DFT results

According to r²SCAN, RuV₁₁ [Immm, orthorhombic] has a formation energy per atom of -0.13 eV per atom.
At the r²SCAN level, F₇Li₄Tl [F4̄3m, cubic] shows a ΔE_hull of 34 meV/atom, a cohesion energy of 3.98 eV per atom, a density of 3.80 g/cm3 and a formation energy E_f calculated with spin–orbit coupling (SOC) of -2.754 eV per atom.
At the r²SCAN level, Ga₅La₂Pd₃ [Ibam, orthorhombic] shows a Pd–Ga nearest-neighbor distance of 2.55 Å and a La–Ga nearest-neighbor distance of 3.20 Å.
According to r²SCAN+rVV10, Y4SbPTe2 [P2/m] has an electron occupation of the 4d subshell per yttrium atom of 2.1, an electron occupation of the 5s subshell per antimony atom of 1.5, a centre of gravity of the occupied Sb 5s states with respect to the Fermi energy of -9.95 eV, an electron occupation of the 5p subshell per antimony atom of 3.9, a centre of gravity of the occupied Sb 5p states with respect to the Fermi energy of -2.99 eV and an electron occupation of the 3p subshell per phosphorus atom of 4.0.
According to r²SCAN, Ag₂BaF₈Ru [P2/m, monoclinic] has an n-type DOS effective mass of 20 m0, an effective density of states for electrons at T = 300 K of 2.2e+21 cm⁻³, an energy separation to the next conduction band of the same spin of 0.05 eV, an effective hole mass of 46 m0, a m_dh* of 18 m0 and an effective density of states in the valence band at 300 K of 1.9e+21 cm⁻³.
According to r²SCAN, O₆RhSr₂Ti [C2/m, monoclinic] has an abs(C_Q) for Ti of 0.840 MHz and a highest-frequency Ti NQR line of 0.174 MHz.
At the r²SCAN+rVV10 level, C₇H₁₁MnN₅O₇ [P1̄, triclinic] shows a net spin moment of 0.00 Bohr magnetons per atom.
At the r²SCAN level, Ag₃Au₂Pt₂ [C2/m, monoclinic] shows a shortest Pt–Pt distance of 2.80 Å, a Pt–Au nearest-neighbor distance of 2.81 Å, a Pt–Ag nearest-neighbor distance of 2.82 Å and an Ag–Au nearest-neighbor distance of 2.85 Å.
According to r²SCAN, Au₂FePt [P4mm, tetragonal] has a Bader partial charge averaged over Fe sites of 0.83 e, a Bader partial charge averaged over Pt sites of -0.46 e and a Bader partial charge averaged over Au sites of -0.18 e.
At the r²SCAN+rVV10 level, MnSbTe [P2₁/c, monoclinic] shows a Fermi-level DOS including spin-orbit effects of 0.26 per eV per atom.
According to r²SCAN, CuIr₉Nb₂ [P4/mmm, tetragonal] has an unscreened Drude plasma energy of 4.93 eV, a lowest bare plasma energy over all polarisations of 3.82 eV, a ħω of the lowest plasmon of 13.63 eV, a solar-weighted absorptance of an optically thick sample of 34 %, a VLT (10 nm film) of 11 % and a hyperbolic bandwidth of 0.00 eV.
At the r²SCAN with spin–orbit coupling level, GaLaSe₂ [P2₁/m, monoclinic] shows a spin-splitting energy ΔE (VB) of 0.00 meV, an α (VB spin splitting) of 0.00 eV Å, a spin splitting Δ_CB of 0.00 meV and a coefficient α of the linear-in-k spin splitting in the conduction band of 0.00 eV Å.
According to r²SCAN+U, Tl2ZnV3F12 [C2/m] has a net spin moment of 0.39 Bohr magnetons per atom.
At the r²SCAN+U+rVV10 level, Cl₈Co₂KSb [R3̄, rhombohedral] shows a Co–Cl nearest-neighbor distance of 2.20 Å, a Sb–Cl nearest-neighbor distance of 2.66 Å and a K–Cl nearest-neighbor distance of 3.57 Å.
According to r²SCAN, Hg2GeS4 [I-4] has an ab-plane effective electron mass of 0.19 m0 and an electron effective mass along c of 0.22 m0.
According to r²SCAN, ordered LaOI₀.₅Cl₀.₅ [P4mm, tetragonal] has a La–O nearest-neighbor distance of 2.37 Å, a La–Cl nearest-neighbor distance of 3.19 Å and a La–I nearest-neighbor distance of 3.51 Å.
According to r²SCAN+rVV10 shifted to the HSE06 gap, Na₃Sc₃Se₈U [R3̄m, rhombohedral] has a refractive index perpendicular to the c axis at 589 nm of 2.85 and a c-axis refractive index at 589 nm of 2.39.
According to r²SCAN, CCaN₂ [Pnma, orthorhombic] has an average volume per atom of 14.0 Å³ per atom. When CCaN2 (R-3m) is measured, the volume is 14.54 Å³/atom (diffraction).
According to r²SCAN, PTaV [P6̄2m, hexagonal] has a Fermi-level DOS including spin-orbit effects of 0.43 per eV per atom and an E_coh with spin-orbit coupling of 6.07 eV per atom.
According to r²SCAN+rVV10, CsO₄SeTl [I4̄, tetragonal] has a principal EFG component V_zz at the Cs site of 7.72 ×10²¹ V/m², an electric field gradient asymmetry η at the cesium nucleus of 0.00, an abs(C_Q) for Cs of 0.640 MHz, a highest-frequency Cs NQR line of 0.137 MHz, a principal EFG component V_zz at the Tl site of 6.90 ×10²¹ V/m² and an electric field gradient asymmetry η at the thallium nucleus of 0.00.
According to r²SCAN+rVV10, C₂H₅N₄O₃PZn [P2₁/c, monoclinic] has a bulk modulus divided by modulus of rigidity of 2.08, a compressional wave velocity of 4.04 km/s, a sound velocity v_T (shear mode) of 2.19 km/s, a v_m of 2.44 km/s, a Debye temp. of 329 K and an amorphous limit of the lattice thermal conductivity of 0.96 W/mK.
According to HSE, Cl₇FeS [P2₁/c, monoclinic] has a largest absolute integrated magnetization in any Fe atomic sphere of 3.93 Bohr magnetons and a largest absolute integrated magnetization in any Cl atomic sphere of 0.15 Bohr magnetons.
At the r²SCAN level, AlPt₂ [Pmma, orthorhombic] shows a Bader partial charge averaged over Pt sites of -1.09 e and a Bader partial charge averaged over Al sites of 2.18 e.
At the r²SCAN+rVV10 level, KAg2CuTe2 [C2/m] shows a mean Bader basin volume V_Bader of K of 22.2 Å³, a mean Bader basin volume V_Bader of Ag of 19.7 Å³, a mean Bader basin volume V_Bader of Cu of 14.3 Å³ and a mean Bader basin volume V_Bader of Te of 38.6 Å³.
At the r²SCAN level, YScIn [I4mm] shows a volume-normalised absorption cross-section of a small spherical particle in water over 400–700 nm of 17 μm²/μm³ and a volume-normalised absorption cross-section of a small spherical particle in water over 700–1350 nm of 5.6 μm²/μm³.
According to r²SCAN, Ag₂Cu₇ [I4/mmm, tetragonal] has a partial DOS of Cu 3d states at E_F per eV and Cu atom of 0.096 and a partial DOS of Ag 4d states at E_F per eV and Ag atom of 0.043.
According to r²SCAN, LiNpO₆P [P1̄, triclinic] has an n-type DOS effective mass of 6.6 m0, an effective density of states for electrons at T = 300 K of 4.2e+20 cm⁻³, an energy separation to the next conduction band of the same spin of 0.06 eV, an energy of the opposite-spin conduction band minimum above the CBM of 0.35 eV, a m_dh* of 32 m0 and an effective density of states in the valence band at 300 K of 4.5e+21 cm⁻³.
According to r²SCAN, EuF₃Fr [Pm3̄m, cubic] has an intensity reflection coefficient at 450 nm of 4 %, an intensity reflection coefficient at 550 nm of 10 %, an intensity reflection coefficient at 633 nm of 9 % and an intensity reflection coefficient at 650 nm of 9 %.
At the r²SCAN+rVV10 level, CeSbSc [I4/mmm, tetragonal] shows a Bader partial charge averaged over Ce sites of 1.17 e, a Bader partial charge averaged over Sc sites of 0.87 e and a Bader partial charge averaged over Sb sites of -2.03 e.
At the r²SCAN level, CoMn₂Te₄ [C2/m, monoclinic] shows a Fermi-level DOS including spin-orbit effects of 0.37 per eV per atom.
At the r²SCAN+rVV10 level, Br₆KScSr [P3̄1c, trigonal] shows a ΔE_hull of 36 meV/atom, a cohesion energy of 3.87 eV per atom and a density of 3.42 g/cm3.
At the HSE level, Br₈CoNa₆ [R3̄m, rhombohedral] shows a calculated band gap of 4.00 eV.